{"formula": "monoclinic IIrTe", "sg": "P2₁/m", "xc": "r²SCAN+rVV10", "ρ_calc [g/cm3]": 8.86, "crystal binding energy relative to isolated atoms [eV atom⁻¹]": 4.07}
{"formula": "tetragonal CdLuPt₂Sb₂", "sg": "P4̄m2", "xc": "DFT (r2SCAN)", "E_compound − E_competing phases [meV atom⁻¹]": 46, "D(EF) [per eV per atom]": 0.32}
{"formula": "CaSiAsBr3", "sg": "P3m1", "case": "temperature: 300, carriers: holes, doping: 19", "xc": "r²SCAN's bands with HSE06's correction to the gap (with spin-orbit coupling)", "computed electronic band gap Eg with SOC included [eV]": 2.36}
{"formula": "tetragonal LiPbSn₂", "sg": "P4/mmm", "xc": "DFT (r2SCAN)", "ΔHf [eV atom⁻¹]": -0.08}
{"formula": "hexagonal B₂Pd₃Sr", "sg": "P6/mmm", "xc": "DFT (r2SCAN)", "hyperbolic bandwidth [eV]": 0.00, "CIELAB chroma C*ab": 9, "perceptual lightness L*": 80, "redness (a*)": -5, "b*": 7, "smallest principal plasma frequency ħω_p [eV]": 3.21}
{"formula": "hexagonal AgB₄Li₂Nb", "sg": "P6̄m2", "xc": "r²SCAN+rVV10", "ρ_calc [g/cm3]": 4.96, "E_compound − E_competing phases [meV atom⁻¹]": -8, "crystal binding energy relative to isolated atoms [eV atom⁻¹]": 5.26, "D(EF) [per eV per atom]": 0.16}
{"formula": "rhombohedral BaGeNi₂", "sg": "R3̄m", "xc": "DFT (r2SCAN)", "atomic volume [A^3/atom]": 20.5}
{"formula": "bixbyite O₃Sc₂", "xc": "DFT (r2SCAN)", "atomic volume [A^3/atom]": 11.9, "experiment": "volume = 11.89 Å³/atom (296 K, diffraction)"}
{"formula": "β-Sn-type InSb", "xc": "linear response in PBEsol", "λ": 1.03}
{"formula": "tetragonal Ba₅Na₄O₂₈W₇", "sg": "P4̄", "xc": "DFT (r2SCAN)", "atomic volume [A^3/atom]": 16.4}
{"formula": "tetragonal YC2", "sg": "I4/mmm", "xc": "r²SCAN+rVV10", "largest principal plasma frequency [eV]": 7.60}
{"formula": "orthorhombic CaN₆", "sg": "Fddd", "xc": "r²SCAN+rVV10", "εs": 6.9}
{"formula": "tetragonal AsCaCuSb", "sg": "P4/nmm", "xc": "r²SCAN+rVV10", "solar absorptance of a flat surface [%]": 40, "LSPR quality factor −ε′/ε″ (λ = 633 nm)": 1.04, "reflectance at 633 nm [%]": 60, "visible light transmittance of a film 10 nm thick [%]": 63, "polarization-dependent reflectance difference (633 nm) [points]": 55}
{"formula": "rhombohedral SbSe₂Tl", "sg": "R3m", "xc": "r²SCAN+rVV10", "computed E_gap [eV]": 0.28, "experiment": "SbSe2Tl (monoclinic, P21): band gap = 0.82 eV (single crystal)"}
{"formula": "tetragonal BiKMg₂Te", "sg": "I4mm", "xc": "hybrid DFT (HSE06)", "computed E_gap [eV]": 1.73}
{"formula": "BrCu-IV", "sg": "P4/nmm", "xc": "r²SCAN+D4", "smallest separation ΔE_min to the next band for near-edge hole states [eV]": 0.00, "minimum eigenvalue of the hole effective-mass tensor [m₀]": 1.40, "largest principal effective mass of holes [m₀]": 2.30, "energy separation between the highest and second-highest valence bands at the VBM k-point [eV]": 0.00, "average in-plane hole effective mass [m₀]": 1.40, "experiment": "BrCu (F-43m): hole mass = 1.4 m_e (from emission band temperature shift, exciton-electron collision emission)"}